matlockite-type BaFBr (space group P4/nmm), uniaxially strained by +1.2% along [110] by DFT-HSE06 -> calculated direct gap E_g,dir 6.067 eV; vs experiment: unstrained BaFBr (P4/nmm): optical gap 7.6 eV (excitation spectrum threshold)
simple cubic arsenic by DFT (LDA) -> average electron speed at the Fermi level 16.33 10⁵ m/s
Ge3Si5 (space group Cmm2), uniaxially strained by -0.8% along [010] by Tersoff (force field) -> lowest zone-centre optic mode frequency (negative when imaginary) 171.2 cm-1
Ga3In2ScN6 (space group P31m) by DFT-PBEsol -> atomic volume 13 Å3/atom
ilmenite-type ZnSnO3 (space group R-3), at 4.5 GPa by DFT-PBEsol -> atomic volume 11 Å3/atom
Bi2Cd2O7 (space group Fd-3m) by MACE-MPA-0 (machine-learned potential) -> G_H 52.65 GPa, polycrystalline Young's modulus (Hill) 134.9 GPa, second-order elastic constant C11 179.3 GPa, second-order elastic constant C12 64.46 GPa, second-order elastic constant C44 49.68 GPa, Voigt-Reuss-Hill Poisson ratio ν_VRH 0.281
Sc2SeTe2, two-dimensional structure, uniaxial ΔL/L_0 = -2.4% along the in-plane direction orthogonal to a shortest lattice vector by DFT-PBEsol (remark: doubtful) -> ionization potential 5.2 eV
CaF2-type nickel disilicide by DFT-PBEsol -> lattice constant a 5.390 angstrom, mass per unit volume 4.873 g/cc, avg. NN distance r_NN 2.334 angstrom; vs experiment: a = 5.395 Å (fluorite), density 4.8 g/cm³ (cubic, calculated from X-ray lattice constants)
Hf5C2N3 (space group R-3m), under biaxial strain of +2.4% in the (0001) plane by DFT-PBE -> strain component in the direction normal to (0001) -1.392 %
zinc germanium nitride (space group R-3m) by DFT-PBEsol (remark: doubtful) -> static dielectric constant κ 57
CdAu4La2Ge (space group R-3m), under biaxial strain of +1.6% in the (10-10) plane by DFT-PBEsol -> lattice constant a 4.732 angstrom, lattice constant c 27.24 angstrom, mass per unit volume 11.59 g/cc, avg. NN distance r_NN 2.891 angstrom, shortest Au–neighbor distance in the first coordination shell 2.833 angstrom, longest Au–X distance (X = first-shell neighbor) 3.655 angstrom
antimony(III) sulfide (space group Pnma), uniaxially strained by +1.5% along [010] by optB86b-vdW -> calculated energy gap 1.2 eV; vs experiment: unstrained Sb2S3 (Pnma): band gap 1.62 eV
ZrHfS4 (space group C2/m), under biaxial strain of -1% in the (100) plane by PET-OMat-S+D3(BJ) (machine-learned potential) -> atomic volume 21 Å3/atom
GeSiO4 (space group C2), under biaxial strain of +0.8% in the (001) plane by HSE06@PBE -> calculated energy gap 6.4 eV
Ge2Si (space group Imm2), 8 GPa by DFT-PBE -> directional harmonic mean hole mass ⟨1/m_h*⟩⁻¹ 0.140 m₀
AgNa3S2 (space group Ibam), under biaxial strain of +1% in the (001) plane by RPBE -> calculated energy gap 2.2 eV
rutile titania by DFT-HSE06 -> calculated direct gap E_g,dir 3.402 eV; vs experiment: smallest direct gap 3.2 eV (rutile)
SrIn4P2 (space group R-3m), in the unit cell of Li4SrP2 by DFT-PBE -> DOS within ~0.2 eV of E_F 0.691 states/eV per atom
MnTaB2 (space group Amm2) by DFT-r2SCAN -> DOS within ~0.2 eV of E_F 0.255 states/eV per atom, average electron speed at the Fermi level 4.110 10⁵ m/s, near-E_F spin polarization 16.37 %, maximum local spin moment 2.390 Bohr magnetons
RuCoNi2Si8 (space group R3m) by SevenNet-0 (machine-learned potential) -> compression modulus 159 GPa
Al2InN3 (space group P3m1) by DFT-PBE -> compression modulus 163 GPa
gallium(II) telluride, two-dimensional structure by MACE-MPA-0 (machine-learned potential) -> lowest zone-centre optic mode frequency (negative when imaginary) 44.71 cm-1
AlGaN2 (space group R3m), uniaxially strained by +1.5% along [11-20] by DFT-PBEsol (remark: without LO-TO splitting) -> ω_max(Γ) 704 cm-1
Ti2GeO2, sheet, on the lattice of V2GeO2 by DFT-PBEsol -> calculated energy gap 0.0 eV